Within PBEsol+D3(BJ), orthorhombic CuAg (Pmma) (remark: doubtful: it includes the strain energy of another functional's geometry) is found to have a ΔHf of 0.11 eV per atom.
Within optB88-vdW, tetragonal Ni2RuFeY4 (I4/mmm) (remark: doubtful: it includes the strain energy of another functional's geometry) is found to have a ΔHf of -0.33 eV per atom.
Within r2SCAN, trigonal Sn2Hf2O (P-3m1) is found to have a ΔHf of -0.90 eV per atom.
Within rVV10, triclinic SnBi2Se5 (P1) is found to have a ΔHf of -0.18 eV per atom.
orthorhombic Nb3CN2 (Amm2) was studied in PET-OMat-S (machine-learned potential), where its ΔHf equals -0.78 eV per atom.
orthorhombic ordered LaRu2Si1.5Ge0.5N (Amm2) was studied in PET-OMat-S (machine-learned potential), where its ΔHf equals -0.81 eV per atom.
Within BLYP, cubic CuPtCaSr (F-43m) is found to have a ΔHf of -0.67 eV per atom.
Within SevenNet-l3i5 (machine-learned potential), SrRhGa3 (I4mm) is found to have a ΔHf of -0.57 eV per atom.
Experiment gives CaSiO3 (phase not stated) a formation enthalpy of -1634.9 kJ/mol, or -3.3889 eV/atom (single crystal, 298 K). Within PBEsol, orthorhombic monocalcium silicate (P2_12_12_1) is found to have a ΔHf of -3.03 eV per atom.
Within r2SCAN, trigonal TiN2O6F2 (P-3) (remark: doubtful: it includes the strain energy of another functional's geometry) is found to have a ΔHf of -0.88 eV per atom.
Experimentally, SnSe (Pnma) has a formation enthalpy of -89.96 kJ/mol, or -0.4662 eV/atom. SnSe (P3m1) was studied in HSE06 (remark: doubtful: it includes the strain energy of another functional's geometry), where its ΔHf equals -0.35 eV per atom.
Within MACE-MPA-0 (machine-learned potential), orthorhombic ordered Rb0.5Li0.5Cl (Cmcm) is found to have a ΔHf of -1.99 eV per atom.